Simulation summary

r²SCAN+rVV10 with HSE06 band edges predicts that Bi₃O₂S₃ (space group I4/mmm, #139) has a p type limit above valence band of 0.33 eV and a n type limit below conduction band of 0.14 eV.
hybrid DFT (HSE06) gives C vacancy in Al4CO4 (space group Cmc21) (remark: further charges may be stable) a transition level above valence band (+2/+1) of 2.37 eV, a transition level below conduction band (+2/+1) of 2.81 eV, a transition level above valence band (+1/0) of 3.08 eV, a transition level below conduction band (+1/0) of 2.11 eV, a transition level above valence band (0/-1) of 4.48 eV and a transition level below conduction band (0/-1) of 0.70 eV.
r²SCAN with HSE06 band edges gives V_Cd in Cd₂GeP₄ (space group Pnma, #62) (under the most favorable growth conditions for the defect) (remark: further charges may be stable) a formation energy with Fermi level in mid gap of 0.89 eV.
DFT (r2SCAN) predicts that the (112) surface of Fe2CoAl (space group Immm) (ending in Fe2CoAl over Fe2CoAl) has a tensile surface stress averaged over directions of 1.7 N/m.
r²SCAN with HSE06 band edges predicts that Zr on Y's site in LaYZn2As2O2 (space group P4mm) (in the growth that favours it most) has a formation energy with Fermi level in mid gap of 0.87 eV.
r²SCAN with HSE06 band edges gives Hᵢ in LiN₃ (space group C2/m, #12) a zero phonon line (electron capture at charge +1) of 2.93 eV and a relaxation energy (electron capture at charge +1) of 2.09 eV.
Measurements on BaMnFeF7 (P21/c) find a volume of 13.90 Å³/atom (diffraction). r²SCAN+U predicts that BaMnFeF7 (space group P21/c) has a volume of 13.8 Å³ per atom.
r²SCAN+rVV10 predicts that a C₃H₆MnN₄O₄(100) slab (space group Pca2₁, #29) (top layer a half-occupied layer of H, then O, from the bulk band edges) has an ionization energy of 4.97 eV.
r²SCAN with HSE06 band edges predicts that V_Ca in Ca₂HfO₄ (space group Pbam, #55) (under the most favorable growth conditions for the defect) has a formation energy with Fermi level in mid gap of 0.63 eV.
hybrid DFT (HSE06) gives a random alloy of HgTe₁₋ₓSₓ (x = 0.629) (space group F4̄3m, #216) a calculated band gap with spin-orbit coupling of 0.00 eV and a calculated gap bowing of 0.36 eV.
hybrid DFT (HSE06) gives the (In_Hf + Sr_Hf) complex in monoclinic HfO₂ (space group P2₁/c, #14) (remark: the host may rearrange around In_Hf–Sr_Hf(-1)) a transition level above valence band (-1/-3) of 1.69 eV and a transition level below conduction band (-1/-3) of 4.00 eV.
r²SCAN+rVV10 with HSE06 band edges gives Ge_As in Sr₃As₄ (space group Fdd2, #43) (16b (0.09, 0.5, 0.0)) a transition level above valence band (0/-1) of 0.61 eV and a transition level below conduction band (0/-1) of 0.54 eV.
DFT (r2SCAN) gives the (11-21) surface of Ta2N (space group P-31m) (ending in 3 Ta over 2 N) a work function of 4.24 eV.
r²SCAN+rVV10 gives Ni₅GaTe₂ (space group I4/mmm, #139) a layer strain when freed of -1.2 %, a layer spacing in the crystal of 9.72 Å and a shortest contact between layers of 3.96 Å.
DFT (r2SCAN) predicts that a random alloy of CoₓRh₁₋ₓAl (x = 0.233) (space group Pm3̄m, #221) has a mean sizes of spin moments in atomic spheres (Co) of 0.98 μB.
PBE0 gives the (V_In + Fᵢ) complex in c-In₂O₃ (remark: v_In–F_i(0) can rearrange into a lower defect; the host may rearrange around v_In–F_i(0); v_In–F_i can rearrange into a lower defect; F_i can rearrange into a lower defect) a binding energy (positive if they attract) (v_In(0) + F_i(0) → v_In–F_i(0)) of 1.14 eV.